At the r2SCAN0 level, Tl<sub>4</sub>Ca<sub>3</sub>O<sub>9</sub> (Cm, #8) (remark: without LO-TO splitting) shows a highest Γ-point phonon frequency of 626 cm⁻¹.

At the r2SCANh level, alpha-SnWO<sub>4</sub> (remark: without LO-TO splitting) shows a highest Γ-point phonon frequency of 997 cm⁻¹. Measurements on SnWO4 (Pnna) find a highest zone-centre phonon of 778 cm⁻¹ (powder, micro-Raman spectroscopy).

At the r2SCAN level, cooperite (PtS) (remark: without LO-TO splitting) shows a highest Γ-point phonon frequency of 474 cm⁻¹.

According to r2SCAN0, Mg<sub>2</sub>GeO<sub>4</sub> (Cmc2<sub>1</sub>, #36) (remark: without LO-TO splitting) has a highest Γ-point phonon frequency of 793 cm⁻¹. In the lab, Mg2GeO4 (Fd-3m) shows a highest zone-centre phonon of 777 cm⁻¹ (powder, Raman).

At the HSEsol level, MgHgO2 (R-3m) (remark: without LO-TO splitting) shows a highest Γ-point phonon frequency of 717 cm⁻¹.

At the HSEsol level, MgP<sub>2</sub> (Pna2<sub>1</sub>, #33) (remark: without LO-TO splitting) shows a highest Γ-point phonon frequency of 491 cm⁻¹.

At the r2SCAN+U level, CaVO<sub>2</sub> (R-3m, #166) (remark: without LO-TO splitting) shows a highest Γ-point phonon frequency of 488 cm⁻¹.

According to HSE06, Pb<sub>3</sub>Dy<sub>14</sub>S<sub>24</sub> (C2, #5) (remark: without LO-TO splitting) has a highest Γ-point phonon frequency of 327 cm⁻¹.

At the HSEsol level, Ca<sub>3</sub>PbSe<sub>4</sub> (Pmmm, #47) (remark: without LO-TO splitting) shows a highest Γ-point phonon frequency of 220 cm⁻¹.

According to r2SCAN, clinoenstatite (MgSiO3) (P21/c) (remark: without LO-TO splitting) has a highest Γ-point phonon frequency of 1152 cm⁻¹. Measurements on MgSiO3 (R-3) find a highest zone-centre phonon of 802 cm⁻¹ (powder, 293 K, Raman spectroscopy).

According to B3LYP, GaPO4 (C2221) (remark: without LO-TO splitting) has a highest Γ-point phonon frequency of 1194 cm⁻¹.

At the r2SCANh level, HoAlO<sub>3</sub> (Pnma, #62) (remark: without LO-TO splitting) shows a highest Γ-point phonon frequency of 750 cm⁻¹.

According to r2SCAN, Ce3GeO8 (I-42m) (remark: without LO-TO splitting) has a highest Γ-point phonon frequency of 697 cm⁻¹.

At the r2SCAN level, Pb<sub>3</sub>O<sub>4</sub> (Pbam, #55) (remark: without LO-TO splitting) shows a highest Γ-point phonon frequency of 516 cm⁻¹. Experimentally, Pb3O4 (minium, P42/mbc) has a highest zone-centre phonon of 548 cm⁻¹ (powder, 295 K, micro-Raman).

According to HSEsol, ordered Cd<sub>0.5</sub>Zn<sub>0.5</sub>Te (I-42d, #122) (remark: without LO-TO splitting) has a highest Γ-point phonon frequency of 183 cm⁻¹.

At the HSEsol level, Ag<sub>2</sub>Al<sub>2</sub>Te<sub>3</sub>Se (C2, #5) (remark: without LO-TO splitting) shows a highest Γ-point phonon frequency of 348 cm⁻¹.

At the HSE06 level, diopside (CaMgSi2O6) (C2/c) (remark: without LO-TO splitting) shows a highest Γ-point phonon frequency of 1073 cm⁻¹. When it is measured, the highest zone-centre phonon is 1074 cm⁻¹ (powder, FTIR absorption peak).

At the r2SCAN+U level, Cs<sub>3</sub>VF<sub>8</sub> (P6<sub>3</sub>mc, #186) (remark: without LO-TO splitting) shows a highest Γ-point phonon frequency of 670 cm⁻¹.

At the r2SCAN+U level, ZnNiFe<sub>4</sub>O<sub>8</sub> (F-43m, #216) (remark: without LO-TO splitting) shows a highest Γ-point phonon frequency of 664 cm⁻¹.

At the r2SCAN+U level, LuWO<sub>4</sub> (P-1, #2) (remark: without LO-TO splitting) shows a highest Γ-point phonon frequency of 839 cm⁻¹.

According to r2SCANh, body-centered tetragonal NbO<sub>2</sub> (I4<sub>1</sub>/a, #88) (remark: without LO-TO splitting) has a highest Γ-point phonon frequency of 819 cm⁻¹.

At the r2SCANh level, SrMg<sub>3</sub>SiN<sub>4</sub> (I4<sub>1</sub>/a, #88) (remark: without LO-TO splitting) shows a highest Γ-point phonon frequency of 859 cm⁻¹.

According to r2SCANh, LuZnGaO<sub>4</sub> (R3m, #160) (remark: without LO-TO splitting) has a highest Γ-point phonon frequency of 685 cm⁻¹.

At the r2SCAN level, Na2MnSiO4 (Pc) (remark: without LO-TO splitting) shows a highest Γ-point phonon frequency of 939 cm⁻¹.

At the r2SCAN level, Ca<sub>2</sub>CuFeO<sub>3</sub>Se (P4/nmm, #129) (remark: without LO-TO splitting) shows a highest Γ-point phonon frequency of 678 cm⁻¹.

According to r2SCAN, bixbyite In<sub>2</sub>O<sub>3</sub> (Ia-3, #206) (remark: without LO-TO splitting) has a highest Γ-point phonon frequency of 619 cm⁻¹. Experiment gives it a highest zone-centre phonon of 636 cm⁻¹ (at 10 K, by Raman spectroscopy, on a single crystal).

According to PBE0, MgTe2O5 (Pbcn) (remark: without LO-TO splitting) has a highest Γ-point phonon frequency of 834 cm⁻¹.

According to r2SCANh, LBO (LiB<sub>3</sub>O<sub>5</sub>) (remark: without LO-TO splitting) has a highest Γ-point phonon frequency of 1529 cm⁻¹.

According to HSE06, Ca<sub>3</sub>W<sub>2</sub>O<sub>9</sub> (R-3c, #167) (remark: without LO-TO splitting) has a highest Γ-point phonon frequency of 916 cm⁻¹.

According to r2SCAN+U, Mg<sub>2</sub>MnTiO<sub>5</sub> (Ima2, #46) (remark: without LO-TO splitting) has a highest Γ-point phonon frequency of 804 cm⁻¹.

At the r2SCANh level, SrCa<sub>3</sub>Hf<sub>4</sub>O<sub>12</sub> (Pm, #6) (remark: without LO-TO splitting) shows a highest Γ-point phonon frequency of 808 cm⁻¹.

According to HSEsol, CdBe<sub>4</sub>Te<sub>5</sub> (I-4, #82) (remark: without LO-TO splitting) has a highest Γ-point phonon frequency of 491 cm⁻¹.